[r2SCAN meta-GGA] Sc2BaOF6 (Amm2, orthorhombic): calculated direct band gap = 5.59 eV
[r2SCANh] KCuHfC3N6 (P6_3, hexagonal): calculated direct band gap = 2.90 eV, calculated E_g^SOC = 2.79 eV, density = 3.97 g/cc, decomposition energy ΔE_d (compound minus competing phases) = 48 meV/atom
[HSE06 hybrid DFT] VLi2NaO4 (Pmn2_1, orthorhombic): calculated direct band gap = 5.79 eV
[HSE06 hybrid DFT] spinel Mg2GeO4: calculated direct band gap = 5.22 eV [experimental value: Mg2GeO4 (spinel, Fd-3m): optical gap 5.1 eV (film, spectroscopic ellipsometry)]
[HSE06 hybrid DFT] Cs2Se (P42/mnm): calculated direct band gap = 1.93 eV
[PBE0] BaPb2F6 (P-6): calculated direct band gap = 6.37 eV, density = 7.49 g/cc
[HSEsol] BiMg2O2(PO4) (Cmcm): calculated direct band gap = 5.04 eV, density = 5.30 g/cc
[HSE06 hybrid DFT] BaPdZrSe3 (Cmcm): calculated direct band gap = 0.25 eV
[r2SCAN+U+rVV10] Tl3V2Br9 (P-3m1): calculated direct band gap = 1.43 eV
[r2SCAN meta-GGA] BiRbO2 (C2/c, monoclinic): calculated direct band gap = 2.44 eV
[HSEsol] AgSrP (P6_3/mmc, hexagonal): calculated direct band gap = 0.95 eV, density = 5.55 g/cc, decomposition energy ΔE_d (compound minus competing phases) = -75 meV/atom
[PBE+U] orthorhombic perovskite MnLaO3: calculated direct band gap = 0.17 eV
[r2SCAN+rVV10] TaNbO2F6 (C2): calculated direct band gap = 4.21 eV
[HSE06 hybrid DFT] NaAlF4 (Cmcm): calculated direct band gap = 9.11 eV, density = 2.90 g/cc, decomposition energy ΔE_d (compound minus competing phases) = -4 meV/atom
[HSE06 hybrid DFT] KCs2As (P6_3/mmc, hexagonal): calculated direct band gap = 0.88 eV
[HSE06 hybrid DFT] ReThNaH6 (F-43m, cubic): calculated direct band gap = 3.08 eV
[HSE06 hybrid DFT] Zn2GeON2 (Cmc2_1, orthorhombic): calculated direct band gap = 2.56 eV
[r2SCAN+U] CrF2 (P2_1/c, monoclinic): calculated direct band gap = 2.02 eV
[DFT (PBE)] half-Heusler PtHfGe: calculated direct band gap = 1.04 eV
[HSE06 hybrid DFT] Li2CaZrF8 (I-4): calculated direct band gap = 8.65 eV, density = 3.57 g/cc, decomposition energy ΔE_d (compound minus competing phases) = -13 meV/atom
[DFT (PBE)] Ce3La4O10Te2 (I4/mmm, tetragonal): calculated direct band gap = 0.14 eV
[r2SCAN+U] Li2Mn2(SO4)3 (Fmm2): calculated direct band gap = 4.96 eV
[r2SCAN+rVV10] As2Se3 (R-3m, rhombohedral): calculated direct band gap = 0.57 eV [experimental value: As2Se3 (phase not stated): smallest direct gap 2.0 eV (single crystal, 300 K, optical absorption)]
[HSE06 hybrid DFT] Ti2BiNaO6 (R-3, rhombohedral): calculated direct band gap = 4.54 eV [experimental value: Bi0.5Na0.5TiO3 (rhombohedral perovskite, R3c): band gap 3.07 eV (powder, UV-vis absorption)]